DFT results

Within rVV10, IrSnTe4 in P2/m is found to have a volume of 28.9 Å³ per atom.
Ag₈CuIn₃ in No. 156 was studied in optB88-vdW, where its volume equals 19.3 Å³ per atom.
Within GGA-PBEsol, KTP-type RbTiPO₅ (at 10 GPa) is found to have a volume of 12.6 Å³ per atom. Experimentally, RbTiPO5 (Pna21) at ambient pressure has a volume of 14.00 Å³/atom (diffraction).
Within MACE-MPA-0 (machine-learned potential), Na2GaI3 in C2/c is found to have a volume of 35.9 Å³ per atom.
Within PET-MAD-S 1.6 (machine-learned potential), Sr₂Ca₂SbBiSe in No. 107 is found to have a volume of 35.4 Å³ per atom.
Within PET-OMAD-S (machine-learned potential), Cs₂CaCd₂S₄ in No. 12 is found to have a volume of 27.9 Å³ per atom.
In₆GaN₇ in No. 146 (-2.4% [11̄00] uniaxial strain) was studied in PET-OMat-S (machine-learned potential), where its volume equals 15.2 Å³ per atom.
La₂RhPdB₂N₂ in No. 115 was studied in PET-OMat-S (machine-learned potential), where its volume equals 14.3 Å³ per atom.
RbMgBiCl₆ in No. 149 (at 3 GPa) was studied in DFT-LDA, where its volume equals 25.7 Å³ per atom.
C₄Cl₃CoO₄Si in No. 146 was studied in PET-OMat-S+D3(BJ) (machine-learned potential), where its volume equals 19.2 Å³ per atom.
Within CHGNet 0.3.0 (machine-learned potential), Mg4HgPbSe4Te2 in Cm (-3% biaxial strain in the (010) plane) is found to have a volume of 30.7 Å³ per atom.
Within GGA-PBEsol, TiBi₂RuO₆ in No. 146 is found to have a volume of 11.8 Å³ per atom.